Computed values

At the hybrid DFT (HSE06) level, NaAgCl6 in R-3 shows a calculated electronic band gap of 1.09 eV. At the OFR2 level, Sc4BiSb3Te4 in I4mm shows a calculated electronic band gap of 0.00 eV. According to r²SCAN+D3(BJ)-ATM, Ta3MoGeP3 in Amm2 has a calculated electronic band gap of 0.00 eV. According to hybrid DFT (HSE06), LiVPtZn in F-43m has a calculated electronic band gap of 0.75 eV. According to DFT (PBEsol), CdHgZn2S4 in Cm (-1.5% uniaxial strain along [010]) has a calculated electronic band gap of 0.87 eV. At the hybrid DFT (HSE06) level, K2AgSbO4 in I-4 (ε_biax = +1% in the (001) plane) shows a calculated electronic band gap of 2.52 eV. At the evGW0@PBEsol level, Cu4Zn2Si2Se5S3 in P1 (+6.75% shear deformation between [001] and [100]) shows a calculated electronic band gap of 1.76 eV. According to sX-LDA, Ga2PAs in P21/m has a calculated electronic band gap of 0.74 eV. Experiment gives GaP0.5As0.5 (alloy, F-43m) a band gap of 2.05 eV. According to r²SCAN+SOC, Hf5Cd in P4/mmm (ε = +2% along [100], all other strain components zero) has a calculated electronic band gap of 0.00 eV. At the SCAN level, HfRhAs in F-43m (using the TiRhAs cell parameters) shows a calculated electronic band gap of 1.21 eV. According to TM, CdZn2S3 in P63mc has a calculated electronic band gap of 1.65 eV. According to WC, NiSnGe in F-43m has a calculated electronic band gap of 0.00 eV. According to HISS, Cd4Zn3S5Te2 in R3m ((0001) plane strained biaxially by +1%, remaining dimensions unchanged) has a calculated electronic band gap of 0.87 eV. According to HSEsol, 1T-NbS2 has a calculated electronic band gap of 0.00 eV. Experiment gives NbS2 (P63/mmc) a band gap of 0 eV (a metal, no gap). According to hybrid DFT (HSE06), FeZn2 in Cmcm has a calculated electronic band gap of 0.00 eV. At the LC-ωPBE level, ZrTi2Ni3Si3 in P3m1 (ε_biax = +3% in the (0001) plane) shows a calculated electronic band gap of 4.57 eV. According to HISS, Ge3SSeTe4 in P3m1 has a calculated electronic band gap of 0.00 eV. At the DFT (LDA) level, PbSiS4 in I-4 shows a calculated electronic band gap of 0.86 eV. At the DFT (r2SCAN) level, MgThN2 in Pmmn shows a calculated electronic band gap of 1.41 eV. According to hybrid DFT (HSE06), InAlGa2P4 in Amm2 has a calculated electronic band gap of 1.88 eV. At the B1WC level, Li5NBr2 in Immm shows a calculated electronic band gap of 3.29 eV. According to vdW-DF2, Ba2SrAs2 in P-3m1 has a calculated electronic band gap of 0.60 eV. According to DFT (LDA), HfIrBi in F-43m (on the lattice of HfCoBi) has a calculated electronic band gap of 0.98 eV. At the DFT (r2SCAN) level, Pb2CaS3 in P-3m1 shows a calculated electronic band gap of 1.48 eV.